DFT results

orthorhombic Cu3 Ni5 (Cmmm); r2SCAN+rVV10; magnetization M 0.3 μB per atom
U2Co3Si (P63/mmc), +3.6% biaxial strain in the (0001) plane, other dimensions held; r²SCAN; magnetization M 0.4 μB per atom
trigonal Ce1 Li3 Sb2 (P-3m1); WC; magnetization M 0.2 μB per atom
trigonal Cr1 N6 Nb3 Ti2 (P3m1), at the lattice parameters of Hf<sub>2</sub>Nb<sub>3</sub>CrN<sub>6</sub>; GGA-PBEsol; magnetization M 0.2 μB per atom
tetragonal Cr1 Pb1 Rh2 (I4/mmm), +2% equibiaxial strain in (001), other strain components zero; TM; magnetization M 0.0 μB per atom
Heusler FeCo<sub>2</sub>Ga, at p = 6 GPa; LDA; magnetization M 1.2 μB per atom; vs observed: FeCo2Ga (Fm-3m) at ambient pressure: saturation moment per atom = 1.292 μB
cubic Fe1 V3 (Pm-3n), at the lattice parameters of V<sub>3</sub>Rh; r²SCAN; magnetization M 0.1 μB per atom
orthorhombic Al2 Fe1 La3 O9 (Cmmm), uniaxial strain ε = -0.8% along [010]; r²SCAN; magnetization M 0.3 μB per atom
monoclinic Hf2 S5 Se1 V1 (Cm), at p = 2 GPa; LDA; magnetization M 0.1 μB per atom
tetragonal Co3 Ga6 Ni2 Rh1 (I4/mmm); GGA-PBEsol (remark: doubtful); magnetization M 0.1 μB per atom
La6IrO12 (R-3); revPBE0 (remark: doubtful: the run may have ended in a false, metastable or unconverged electronic or spin state); magnetization M 0.1 μB per atom
cubic Fe4 Pd1 Pt1 (F-43m), uniaxial strain ε = -1% along [001]; GGA-PBEsol; magnetization M 1.6 μB per atom
L12 FePt<sub>3</sub> (Pm-3m), uniaxial strain ε = +1.6% along [111]; GGA-PBEsol (remark: not the ground state); magnetization M 1.1 μB per atom; vs observed: unstrained FePt3 (disordered, Fm-3m): saturation moment per atom = 1 μB (disordered by plastic deformation, 24.9 at.% Fe)
Ag2MnGeS4 (I-4), spins 120° spiral; GGA-PBEsol; magnetization M 0.0 μB per atom
trigonal Ni3 Pt2 Rh1 (P3m1); rMS-RPBEl; magnetization M 0.5 μB per atom
trigonal Fe2 S6 Y1 (P-31m); WC; magnetization M 0.0 μB per atom